Within r²SCAN, CrCoAl2 in P4/mmm is found to have a heat of formation of -0.35 eV per atom. Within r2SCAN+rVV10, orthorhombic Be₂S₅ScSm in Cmc2₁, No. 36 is found to have a heat of formation of -1.69 eV per atom. orthorhombic BLa₂N₃Zn₂ in Immm, No. 71 was studied in r²SCAN, where its heat of formation equals -0.95 eV per atom. Within r2SCAN+rVV10, rhombohedral AlFe₂Sb in R3̄m, No. 166 is found to have a heat of formation of -0.12 eV per atom. tetragonal BiIrO₆Sc in P4₂nm, No. 102 was studied in r2SCAN+rVV10, where its heat of formation equals -1.78 eV per atom. Ge2ON2 in Cmc21 was studied in r²SCAN, where its heat of formation equals -0.66 eV per atom. tetragonal As₄Nb₅ in I4/m, No. 87 was studied in GGA-PBEsol, where its heat of formation equals -0.66 eV per atom. Within r²SCAN, monoclinic B₆Mn₂₂Re in Cm, No. 8 is found to have a heat of formation of -0.14 eV per atom. Experiment gives Cr2O4Zn (Fd-3m) a formation enthalpy of -1550 kJ/mol (298 K, thermochemical tables). Within r2SCAN+U, spinel Cr₂O₄Zn is found to have a heat of formation of -2.26 eV per atom. orthorhombic Fe₆MnSi in Cmmm, No. 65 was studied in r²SCAN, where its heat of formation equals -0.05 eV per atom. Within r²SCAN, triclinic Co₅La₄Ru in P1̄, No. 2 is found to have a heat of formation of -0.07 eV per atom. monoclinic Be₃(BO₃)(CO₃)(OH) in P2₁, No. 4 was studied in HSE, where its heat of formation equals -2.27 eV per atom.